Calculated properties

Bi4Ge3O12 [I-43d] by BLYP => single-crystal elastic constant C33 90.0 GPa, single-crystal elastic constant C44 35.9 GPa, single-crystal elastic constant C66 35.9 GPa; vs measured: C44 43.6 GPa (single crystal, 298 K)
wolframite-type MgWO4 [P2/c] by SCAN => single-crystal elastic constant C33 312 GPa, single-crystal elastic constant C44 74.1 GPa, single-crystal elastic constant C66 42.5 GPa
chalcopyrite ZnSnAs2 [I-42d] by vdW-DF3-opt2 => single-crystal elastic constant C33 85.1 GPa, single-crystal elastic constant C44 40.7 GPa, single-crystal elastic constant C66 40.9 GPa
niningerite (magnesium monosulfide) by vdW-DF3-opt2 => single-crystal elastic constant C33 151 GPa, single-crystal elastic constant C44 55.9 GPa, single-crystal elastic constant C66 55.9 GPa
gadolinium hexaboride [Pm-3m, No. 221] by RPBE => single-crystal elastic constant C33 444 GPa, single-crystal elastic constant C44 49.5 GPa, single-crystal elastic constant C66 49.5 GPa; vs measured: C44 42 GPa (single crystal, 200 K, ultrasonic)
matlockite-type SrClF [P4/nmm] by HSEsol => single-crystal elastic constant C33 78.9 GPa, single-crystal elastic constant C44 29.8 GPa, single-crystal elastic constant C66 32.2 GPa; vs measured: C33 76.8 GPa (ultrasonic and Brillouin scattering), C44 28.7 GPa (ultrasonic and Brillouin scattering), C66 31.5 GPa (ultrasonic and Brillouin scattering)
rock-salt NaBr [Fm-3m] by r²SCAN0 => single-crystal elastic constant C33 47.0 GPa, single-crystal elastic constant C44 11.0 GPa, single-crystal elastic constant C66 11.0 GPa; vs measured: C44 9.98 GPa (300 K)
α-Sr3(PO4)2 [R-3m] by vdW-DF3-opt2 => single-crystal elastic constant C33 206 GPa, single-crystal elastic constant C44 48.2 GPa, single-crystal elastic constant C66 47.3 GPa
common salt by DFT-r2SCAN => single-crystal elastic constant C33 59.7 GPa, single-crystal elastic constant C44 13.7 GPa, single-crystal elastic constant C66 13.7 GPa; vs measured: C44 12.78 GPa (single crystal, 270 K), C66 12.8 GPa (single crystal)
perovskite europium manganite by HSE06+D3 => single-crystal elastic constant C33 272 GPa, single-crystal elastic constant C44 103 GPa, single-crystal elastic constant C66 96.0 GPa
titanium(III) nitride by r²SCAN+rVV10 => single-crystal elastic constant C33 638 GPa, single-crystal elastic constant C44 180 GPa, single-crystal elastic constant C66 180 GPa; vs measured: C44 170 GPa (cubic)
schreibersite (triiron phosphide) by revPBE => single-crystal elastic constant C33 271 GPa, single-crystal elastic constant C44 82.6 GPa, single-crystal elastic constant C66 90.7 GPa
KTaO3 [Pm-3m] by vdW-DF2 => single-crystal elastic constant C33 385 GPa, single-crystal elastic constant C44 96.0 GPa, single-crystal elastic constant C66 96.0 GPa; vs measured: C44 107.1 GPa
europous fluoride [Fm-3m, No. 225] by DFT-r2SCAN => single-crystal elastic constant C33 124 GPa, single-crystal elastic constant C44 31.3 GPa, single-crystal elastic constant C66 31.3 GPa; vs measured: C44 29.9 GPa (fluorite, single crystal, 300 K, ultrasonic)
K2CaC2O6 [R-3m, No. 166] by optB88-vdW => single-crystal elastic constant C33 55.5 GPa, single-crystal elastic constant C44 12.5 GPa, single-crystal elastic constant C66 43.4 GPa
half-Heusler HfCoSb [F-43m] by rVV10 => single-crystal elastic constant C33 260 GPa, single-crystal elastic constant C44 69.9 GPa, single-crystal elastic constant C66 69.9 GPa
hexagonal lanthanum sesquioxide by DFT-r2SCAN => single-crystal elastic constant C33 134 GPa, single-crystal elastic constant C44 63.8 GPa, single-crystal elastic constant C66 42.6 GPa
galenobismutite (Bi2PbS4) by r²SCAN+rVV10 => single-crystal elastic constant C33 77.7 GPa, single-crystal elastic constant C44 39.3 GPa, single-crystal elastic constant C66 23.9 GPa
molybdenum by vdW-DF2 => single-crystal elastic constant C33 400 GPa, single-crystal elastic constant C44 88.5 GPa, single-crystal elastic constant C66 88.5 GPa; vs measured: C44 108 GPa (single crystal)
hcp Tb [P63/mmc] by AM05 => single-crystal elastic constant C33 86.0 GPa, single-crystal elastic constant C44 22.5 GPa, single-crystal elastic constant C66 25.8 GPa; vs measured: C33 74.39 GPa (α, close-packed hexagonal, single crystal, 300 K), C44 21.6 GPa (295 K, measured values compiled by Hearmon)
C15 V2Hf by DFT-PBEsol => single-crystal elastic constant C33 163 GPa, single-crystal elastic constant C44 2.3 GPa, single-crystal elastic constant C66 2.3 GPa; vs measured: C44 17 GPa (Laves C15, 200 K)
diberyllium carbide [Fm-3m, No. 225] by DFT-PBEsol => single-crystal elastic constant C33 581 GPa, single-crystal elastic constant C44 212 GPa, single-crystal elastic constant C66 212 GPa
BeAl2O4 [Pnma] by revTPSS => single-crystal elastic constant C33 498 GPa, single-crystal elastic constant C44 138 GPa, single-crystal elastic constant C66 140 GPa
alpha-Zr [P63/mmc] by LAK => single-crystal elastic constant C33 165 GPa, single-crystal elastic constant C44 43.9 GPa, single-crystal elastic constant C66 47.6 GPa; vs measured: C33 164.8 GPa (hcp, single crystal, 298 K), C44 32 GPa (hcp, single crystal, 298 K), C66 35.3 GPa (α, single crystal, 298 K)
thenardite-type cadmium orthosilicate by HSE06+D3 => single-crystal elastic constant C33 303 GPa, single-crystal elastic constant C44 24.6 GPa, single-crystal elastic constant C66 43.7 GPa
rocksalt tantalum(IV) carbide [Fm-3m, No. 225] by MS2 => single-crystal elastic constant C33 786 GPa, single-crystal elastic constant C44 185 GPa, single-crystal elastic constant C66 185 GPa; vs measured: C44 153 GPa (B1, single crystal, ultrasonics)
fluorite thorium(IV) oxide by LAK => single-crystal elastic constant C33 358 GPa, single-crystal elastic constant C44 67.9 GPa, single-crystal elastic constant C66 67.9 GPa; vs measured: C44 79.7 GPa (cubic, single crystal, 298 K)
bixbyite diindium trioxide [Ia-3, No. 206] by r²SCAN+D3 => single-crystal elastic constant C33 257 GPa, single-crystal elastic constant C44 66.0 GPa, single-crystal elastic constant C66 66.0 GPa
sillenite-type Bi12GeO20 by SCAN => single-crystal elastic constant C33 129 GPa, single-crystal elastic constant C44 27.1 GPa, single-crystal elastic constant C66 27.1 GPa; vs measured: C44 25 GPa (single crystal)
skutterudite Ru4LaSb12 by PBE+D3 => single-crystal elastic constant C33 209 GPa, single-crystal elastic constant C44 40.8 GPa, single-crystal elastic constant C66 40.8 GPa
rocksalt sodium iodide by PBE0 => single-crystal elastic constant C33 31.6 GPa, single-crystal elastic constant C44 7.5 GPa, single-crystal elastic constant C66 7.5 GPa; vs measured: C44 7.33 GPa (300 K)
gallium(III) antimonide by revPBE => single-crystal elastic constant C33 68.4 GPa, single-crystal elastic constant C44 35.6 GPa, single-crystal elastic constant C66 35.6 GPa; vs measured: C44 43.2 GPa (cubic)